Task: estimate the r2SCAN+rVV10 result for GeSi5N8 (F-43m).
Answer: theoretical widest gap in the density of states around E_F 4.052 eV and theoretical HOMO-LUMO gap 4.052 eV

Task: estimate the HSE06@PBE result for a neutral lead-site vacancy in monoclinic lead molybdate (C2/c) (cell size N_atoms = 24).
Answer: theoretical widest gap in the density of states around E_F 2.237 eV and theoretical HOMO-LUMO gap 1.292 eV

Q: What does HSE06@PBE give for substitutional arsenic on the phosphorus site in tetragonal Ga₂SbP (P4̄m2) (on 1 of 8 sublattice sites)?
A: The theoretical widest gap in the density of states around E_F is 0.750 eV and the theoretical HOMO-LUMO gap is 0.750 eV.

Q: What does PBEsol give for substitutional lead on the gallium site (site 2 of 2) in rhombohedral Lu₃GaO₆ (R3̄) (on 1 of 4 sublattice sites) (remark: doubtful)?
A: The theoretical widest gap in the density of states around E_F is 1.714 eV.

Task: estimate the PBE result for a neutral Hf vacancy (site 1 of 3) in Hf3ZrO8 (P1) (24-atom cell) (remark: doubtful).
Answer: theoretical widest gap in the density of states around E_F 3.562 eV

Task: estimate the r2SCAN+rVV10 result for substitutional iron on the silicon site in monoclinic Mg₂GeSiN₄ (P2₁) (on 1 of 4 sublattice sites) (remark: doubtful).
Answer: theoretical widest gap in the density of states around E_F 1.017 eV

Measurements on undoped AlAs (zincblende, F-43m) find a band gap of 2.15 eV (298 K).
Q: What does PBE0 give for the neutral oxygen interstitial in wurtzite aluminum arsenide (P6₃mc) (cell size N_atoms = 36)?
A: The theoretical widest gap in the density of states around E_F is 3.017 eV and the theoretical HOMO-LUMO gap is 3.017 eV.

Task: estimate the PBE+D3(BJ) result for a neutral aluminum-on-gallium antisite defect (site 2 of 2) in monoclinic Ga₂Al₃Sb₅ (Cm) (cell size N_atoms = 30).
Answer: theoretical widest gap in the density of states around E_F 0.778 eV and theoretical HOMO-LUMO gap 0.778 eV

Q: What does HSE06 give for a neutral selenium-site vacancy in a sheet of Ga₂SeS (cell size N_atoms = 32)?
A: The theoretical widest gap in the density of states around E_F is 1.796 eV and the theoretical HOMO-LUMO gap is 1.796 eV.

In the lab, Cd4HgTe5 (alloy, F-43m) shows a band gap of 1.05 eV (300 K, optical transmission).
Task: estimate the revPBE result for tetragonal Cd₄HgTe₅ (I4̄).
Answer: theoretical widest gap in the density of states around E_F 0.668 eV and theoretical HOMO-LUMO gap 0.668 eV

Task: estimate the LAK result for substitutional selenium on the sulfur site (site 1 of 5) in monoclinic Mg₂Zn₃S₅ (Cm) (on 1 of 15 sublattice sites).
Answer: theoretical widest gap in the density of states around E_F 3.348 eV and theoretical HOMO-LUMO gap 3.348 eV

Q: What does PBE0@PBE give for orthorhombic MgGaAlO₄ (Imma)?
A: The theoretical widest gap in the density of states around E_F is 6.453 eV and the theoretical HOMO-LUMO gap is 6.453 eV.